PtGe7SeTe7 in Cm | PET-OMat-S (machine-learned potential) | lowest optical phonon at the zone centre (negative if imaginary): 29.68 cm⁻¹
Cd4PbS3Se2 in Imm2 | HSE06 | calculated band gap: 1.66 eV
tetrataenite (NiFe), at 4 GPa | r²SCAN | lowest optical phonon at the zone centre (negative if imaginary): 216.7 cm⁻¹
Ni2PdCo5 in R3m | SevenNet-l3i5 (machine-learned potential) | lowest optical phonon at the zone centre (negative if imaginary): 44.72 cm⁻¹
PtMn3 in P-4m2, +0.8% uniaxial strain along [100] | r²SCAN | magnetic moment: 0.00 μB per atom
Ba2Zn2GeSn in P-6m2, -3% uniaxial strain along [0001] | r²SCAN (remark: doubtful) | energy relative to the unstrained cell: 4.148 meV/atom
CdAg2GeSe3Te in Cm | HSE06 | calculated smallest direct gap: 0.686 eV
O in Cmme | HSE06+D3 | electron effective mass: 0.80 electron masses
Y3Pd2Cd4 in C2/m | r²SCAN | density of states within about 0.2 eV of the Fermi level: 0.444 states/eV per atom
TaO2 in R-3m | r2SCAN+D3(BJ) | volume: 12.4 Å³ per atom; vs experiment: TaO2 (I41/a): volume 11.31 Å³/atom (diffraction)
TaMoTiO6 in P-31c, +3% uniaxial strain along [11-20] | PBEsol | largest spin moment on one atom: 2.119 μB | energy relative to the unstrained cell: 8.099 meV/atom | uniaxial stress, positive in tension: 8.159 GPa
InSn2AgTe4 in P2/m, +1.5% biaxial strain in the (100) plane | HSE06 | density of states within about 0.2 eV of the Fermi level: 0.314 states/eV per atom